Computed values

With r²SCAN, we obtain for BaSrAg4 (space group Immm) a ΔHf of -0.28 eV/atom.
Calculations on Fr2CuCl5 (space group P4/mmm) with GGA-PBEsol yield a ΔHf of -1.23 eV/atom.
Calculations on AlB2-type titanium diboride (space group P6/mmm, no. 191) with GGA-PBEsol yield a ΔHf of -1.13 eV/atom. In the lab, TiB2 (P6/mmm) shows a formation enthalpy of -323.9 kJ/mol.
With r2SCAN+D4, we obtain for Sr2ZnTeO6 (space group C2/m) a ΔHf of -2.28 eV/atom.
With DFT-LDA, we obtain for AgHg2ScSe4 (space group I-42m, no. 121) a ΔHf of -0.57 eV/atom.
Calculations on HfTiMnNi (space group P4mm, no. 99) with RPA@r2SCAN yield a ΔHf of -0.30 eV/atom.
Calculations on Fe2AlGe (space group Fm-3m, no. 225) with GGA-PBEsol yield a ΔHf of -0.30 eV/atom.
With optB88-vdW, we obtain for Mg4IrRhGe2 (space group P-6m2) a ΔHf of -0.51 eV/atom.
With GGA-PBEsol, we obtain for Hf2Ti4C3N (space group C2, no. 5) a ΔHf of -1.06 eV/atom.
With r²SCAN, we obtain for LiScS2 (space group P-3m1) a ΔHf of -2.02 eV/atom.
With GAM, we obtain for ruthenium disulfide (space group P4_2/mnm, no. 136) a ΔHf of 0.07 eV/atom. Experiment gives RuS2 (Pa-3) a formation enthalpy of -48.1 kcal/mol (298 K).
With RPA@r2SCAN, we obtain for ZrAuAl (space group F-43m) a ΔHf of -0.56 eV/atom.
With HSE, we obtain for CaNiAg4 (space group P-6m2, no. 187) (remark: doubtful: it includes the strain energy of another functional's geometry) a ΔHf of -0.03 eV/atom.
With rSCAN, we obtain for CaMg5Bi4 (space group P-3m1, no. 164) a ΔHf of -0.49 eV/atom.
With DFT-LDA, we obtain for Ti2IrSi2 (space group P4/mbm, no. 127) (remark: doubtful: it includes the strain energy of another functional's geometry) a ΔHf of -0.98 eV/atom.
With optB86b-vdW, we obtain for CaCu2Si (space group R-3m, no. 166) a ΔHf of -0.30 eV/atom.
With GGA-PBEsol, we obtain for Ag2MnSbS4 (space group I-42m, no. 121) a ΔHf of -0.20 eV/atom.
Calculations on Hf2PdN (space group R-3m) with HSE (remark: doubtful: it includes the strain energy of another functional's geometry) yield a ΔHf of -1.17 eV/atom.
With r2SCAN+rVV10, we obtain for ScFeGa5 (space group P4/mmm, no. 123) a ΔHf of -0.35 eV/atom.
With r²SCAN, we obtain for NbOCl2Br (space group C2/m, no. 12) (remark: doubtful: it includes the strain energy of another functional's geometry) a ΔHf of -1.84 eV/atom.
Calculations on BaSnSeTe (space group Pmm2) with r²SCAN yield a ΔHf of -1.23 eV/atom.
With r²SCAN, we obtain for Y4Zr3ScP4 (space group C2/m) a ΔHf of -1.19 eV/atom.
Calculations on Mg3Zn2In (space group P4/mmm) with MACE-MPA-0 (machine-learned potential) yield a ΔHf of -0.08 eV/atom.
With GGA-PBEsol, we obtain for CdHgZn2Se4 (space group R3m, no. 160) a ΔHf of -0.50 eV/atom.
Calculations on Pt2Pd2Te6SeS (space group Cm, no. 8) with SCAN+rVV10 yield a ΔHf of -0.44 eV/atom.
Calculations on Be5Zr (space group P6/mmm, no. 191) with SevenNet-l3i5 (machine-learned potential) yield a ΔHf of -0.28 eV/atom.
Calculations on Pt3Sb (space group P63/mmc) with WC (remark: doubtful: it includes the strain energy of another functional's geometry) yield a ΔHf of -0.09 eV/atom.
Calculations on Cs2LiYI6 (space group Fm-3m) with WC yield a ΔHf of -1.82 eV/atom.
Calculations on MgPt2Al (space group P4/mmm, no. 123) with HSE yield a ΔHf of -1.12 eV/atom.
With MACE-MPA-0 (machine-learned potential), we obtain for Y2MnRu3Si4 (space group C222, no. 21) a ΔHf of -0.84 eV/atom.
Calculations on CuAl2Ga3O8 (space group R3m, no. 160) with DFT-LDA (remark: doubtful: it includes the strain energy of another functional's geometry) yield a ΔHf of -2.29 eV/atom.
With RPA@r2SCAN, we obtain for Na3HF2 (space group Immm, no. 71) a ΔHf of -2.07 eV/atom.